Simulation summary

CaSrHf$_2$O$_6$ (Amm2, #38) by GGA-PBEsol => formation energy -3.43 eV per atom
RuB$_2$ (Pmmn, #59), +2% [001] uniaxial strain, lateral dimensions fixed by GGA-PBEsol => lowest optical phonon at the zone centre (negative if imaginary) 136.1 cm⁻¹
4H-Ge, under 1.5 GPa pressure by LDA => volume 21.7 Å³ per atom; vs observed: Ge (Fd-3m) at ambient pressure: volume 22.63 Å³/atom (298 K, diffraction)
LaPd2Al3 (P6/mmm) by r²SCAN => formation energy -0.88 eV per atom
RbAu (Pm-3m, #221), -1.5% (001) biaxial strain by PBE0 => calculated band gap 0.81 eV
Bi2SeTe2, sheet, +2% uniaxial strain in its plane, at right angles to a shortest lattice vector, other dimensions held by r²SCAN => calculated smallest direct gap 1.480 eV
MgAl$_2$S$_4$ (Pnma, #62), +0.75% (010) biaxial strain by GGA-PBEsol => lattice constant a 12.57 Å, lattice constant b 7.157 Å, lattice constant c 5.953 Å, density 2.560 g/cm³, mean distance to the nearest neighbour 2.324 Å, shortest distance from S to its first shell of neighbours 2.244 Å; vs observed: MgAl2S4 (Pnma): a = 12.511, b = 7.22, c = 5.921 Å (diffraction, on the paper's own axes)
CaAg$_4$Sb$_2$ (R-3m, #166) by r²SCAN => density of states within about 0.2 eV of the Fermi level 0.127 states/eV per atom
Ba3GeO4 (Pm-3m) by GGA-PBEsol => formation energy -2.01 eV per atom
TaZr$_2$P$_3$ (I4/mmm, #139) by LDA => density of states within about 0.2 eV of the Fermi level 0.524 states/eV per atom
Hf$_3$S$_5$Se (P3m1, #156) by PBE+D3(BJ) => elastic constant C13 8.58 GPa, elastic constant C33 44.64 GPa, elastic constant C44 12.45 GPa, Poisson's ratio (Hill average) 0.212
Pb$_4$SnSe$_5$ (I4/mmm, #139), +1.5% (001) biaxial strain by GGA-PBEsol => energy relative to the unstrained cell 5.349 meV/atom, mean in-plane stress, positive in tension 1.993 GPa
Zr3TiS8 (Amm2) by GGA-PBE (remark: doubtful) => hole mass (harmonic mean over directions) 0.441 m_e
TiC$_2$O$_6$ (C222, #21) by GGA-PBEsol => density 2.725 g/cm³, mean distance to the nearest neighbour 1.421 Å, lattice constant a 4.242 Å, lattice constant b 8.980 Å, lattice constant c 5.371 Å, mean distance from the C site to its 4 nearest neighbours 1.389 Å
TiMo (Cmmm, #65), -0.5% (001) biaxial strain by GGA-PBE => lattice constant a 3.162 Å, lattice constant b 4.644 Å, lattice constant c 4.323 Å, density 7.524 g/cm³, mean distance to the nearest neighbour 2.678 Å, shortest distance from Ti to its first shell of neighbours 2.678 Å
Sn$_5$S$_2$Se$_3$ (R-3m, #166), uniaxially strained by -2% along [100] by CHGNet 0.3.0 (machine-learned potential) => volume 26.6 Å³ per atom
MnHgS$_2$ (P3m1, #156) by MACE-MPA-0 (machine-learned potential) (remark: not the ground state; without LO-TO splitting) => highest zone-center phonon 279 cm⁻¹
Ga$_3$NAs$_2$ (Imm2, #44) by GGA-PBE => volume 19.5 Å³ per atom
wurtzite CdSe (P6$_3$mc, #186) by r²SCAN => volume 28.9 Å³ per atom; vs observed: volume 28.05 Å³/atom (diffraction)
GaAlNAs (Pmm2, #25), +2.25% (001) biaxial strain by GGA-PBE => lattice constant a 3.600 Å, lattice constant b 3.760 Å, lattice constant c 4.983 Å, density 4.570 g/cm³, mean distance to the nearest neighbour 2.130 Å, shortest distance from As to its first shell of neighbours 2.394 Å
B2NSb (P3m1) by LDA => formation energy 0.50 eV per atom
O3-NaCrO2 (R-3m) by r²SCAN (remark: not the ground state) => largest spin moment on one atom 2.894 μB
FeCoNi2 (Pmma), +1.6% biaxial strain in the (001) plane, other dimensions held by GGA-PBEsol => density of states within about 0.2 eV of the Fermi level 0.745 states/eV per atom, spin polarisation near the Fermi level -55.66 %, largest spin moment on one atom 2.725 μB, mean in-plane stress, positive in tension 7.968 GPa
InAlPAs (R3m), -1.5% biaxial strain in the (0001) plane, other dimensions held by GGA-PBEsol => lowest optical phonon at the zone centre (negative if imaginary) 62.07 cm⁻¹